At the r2SCAN+rVV10 level, orthorhombic ordered Ba0.75Sr0.25O2 (space group Cmmm) shows a crystallographic density Dx of 5.53 g/cc, an E_hull (compound itself excluded from the hull) of 13 meV/atom and an E_coh of 4.77 eV per atom.
According to r2SCAN+U, tetragonal MnGaSbO6 (space group P42nm) has a crystallographic density Dx of 6.16 g/cc and an E_hull (compound itself excluded from the hull) of 1 meV/atom.
At the r2SCAN meta-GGA level, monoclinic Na5Ca7Co4N12 (space group C2) shows a magnetic moment per atom of 0.00 Bohr magnetons per atom.
At the r2SCAN meta-GGA level, hexagonal Sr3EuSn12O16 (space group P-6) (remark: the magnetic order is undecided) shows a highest magnetic moment on any atom of 6.79 Bohr magnetons, a μ_0M_s of 0.14 T and a ferromagnetic stabilization energy relative to the lowest competing magnetic order of 0.0 meV per magnetic atom.
At the r2SCAN meta-GGA level, CrB-type ZrSi shows an average energy of a set of vacancies of 2.39 eV.
According to r2SCAN meta-GGA, MgIn2O4 (space group P4122) (elements: metals) has a formation energy E_f of the most favorable swap defect between two different elements of 0.27 eV.
According to r2SCAN+U+rVV10, a (001)-oriented surface of triclinic LiCrF6 (space group P-1) has a surface energy γ of 0.14 J/m2.
According to r2SCAN+rVV10, the (100) surface of Ga8O11F2 (space group C2/m) has a depth of the conduction band minimum below the vacuum level in semilocal DFT of 4.18 eV and a semilocal ionization energy of 7.33 eV.
At the r2SCAN meta-GGA level, rhombohedral Ta4MnAl7 (space group R-3m) shows a highest magnetic moment on any atom of 2.26 Bohr magnetons, a μ_0M_s of 0.00 T, an absolute DOS spin polarization at EF of 0.00 % and a ferromagnetic stabilization energy relative to the lowest competing magnetic order of -66 meV per magnetic atom.
According to rev-vdW-DF2, tetragonal SnBr2F2 (space group I4/mmm) has a magnetic moment per atom of 0.00 Bohr magnetons per atom.
At the HSE06 hybrid DFT level, β-Ga2O3 shows a calculated electronic band gap of 4.17 eV. When Ga2O3 (C2/m) is measured, the band gap is 4.6 eV (beta, monoclinic, powder, 300 K, diffuse reflectance).
According to G0W0 from r2SCAN (with r2SCAN's spin-orbit coupling added), hexagonal LiNbO2 (space group P63/mmc) has a calculated direct QP gap (G₀W₀+SOC) of 2.38 eV and a calculated difference between the direct and fundamental band gaps (G0W0+SOC) of 0.00 eV.
According to r2SCAN meta-GGA, tetragonal CaScMg7Sn (space group P4/nmm) has an incompressibility of 25 GPa.
According to r2SCAN+rVV10, a (010)-oriented surface of orthorhombic CsLaTe2 (space group Cmcm) has an ionization energy of 3.06 eV.
According to r2SCAN+rVV10, TlAcTe2 (space group R-3m) has an E_f of -1.33 eV per atom.
According to r2SCAN meta-GGA, orthorhombic Zr7In3N2 (space group Cmmm) has a modulus of elasticity in shear of 54 GPa and a Young's modulus of 141 GPa.
At the r2SCAN+rVV10 level, tetragonal In4N3 (space group I-4m2) shows a weighted surface energy of the Wulff shape of 1.17 J/m2, an area fraction of the dominant facet family in the Wulff shape of 48 %, a flatness of the minimum-surface-energy crystal shape of 1.72, an elongation of the equilibrium morphology of 1 and a 5 nm particle formation energy of 0.103 eV per atom.
At the r2SCAN meta-GGA level, La2AcNi6B6C3 (space group I4/mmm) shows an incompressibility of 169 GPa.
According to r2SCAN+rVV10, rhombohedral CsCo3Ge4 (space group R-3m) has an E_f of -0.06 eV per atom.
According to r2SCAN meta-GGA, tetragonal YHfN2 (space group P4/mmm) has a magnetic moment per atom of 0.00 Bohr magnetons per atom.
According to r2SCAN meta-GGA, tetragonal La2Sc2O (space group P4/mmm) has a volume per atom of 24.2 Å^3/atom.
At the HSE06 hybrid DFT level, Ca4(CN2)N2 (space group P2/m) shows a calculated electronic band gap of 2.61 eV.
According to r2SCAN meta-GGA, monoclinic Be(HCO3)2 (space group C2/c) has a magnetic moment per atom of 0.00 Bohr magnetons per atom.
At the r2SCAN meta-GGA level, tetragonal Ti7Ta5Pd16 (space group P4mm) shows a crystallographic density Dx of 11.10 g/cc, an E_hull (compound itself excluded from the hull) of 17 meV/atom, an E_coh of 5.46 eV per atom and a density of states at the Fermi level of 0.62 per eV per atom.
According to HSE06 hybrid DFT, Li2Si4O9 (space group Pbcn) has a calculated electronic band gap of 7.29 eV.
At the r2SCAN meta-GGA level, TiO2 (space group Fd-3m) shows a magnetic moment per atom of 0.00 Bohr magnetons per atom.
According to r2SCAN+rVV10, trigonal ordered Mg0.5Hg0.5Te (space group P3m1) has a magnetic moment per atom of 0.00 Bohr magnetons per atom.
At the HSE06 hybrid DFT level, rhombohedral LaZnAsO (space group R-3m) shows a calculated electronic band gap of 1.66 eV. In the lab, LaZnAsO (P4/nmm) shows an optical gap of 1.5 eV (direct allowed; weak absorption tail below 3 eV, assigned with bulk data and calculations, optical absorption).
According to r2SCAN+U+rVV10, trigonal Mn(SO4)2 (space group P-3) has an E_f of -1.47 eV per atom.
According to r2SCAN meta-GGA, orthorhombic CoNi9 (space group Cmcm) has a modulus of elasticity in shear of 93 GPa and a Young's modulus of 244 GPa.
According to r2SCAN meta-GGA, the (10-3) surface of InAl4N5 (space group P21) has a surface energy γ of 2.17 J/m2.
At the HSE06 hybrid DFT level, ZnIn2Se4 (space group I-4) shows a calculated minimum vertical gap between the valence and conduction bands of 1.94 eV and a calculated band gap in the presence of spin-orbit coupling of 1.80 eV. Experiment gives it a smallest direct gap of 1.82 eV (thiogallate, 300 K, optical) and a band gap of 1.74 eV (thiogallate, 300 K, indirect, optical).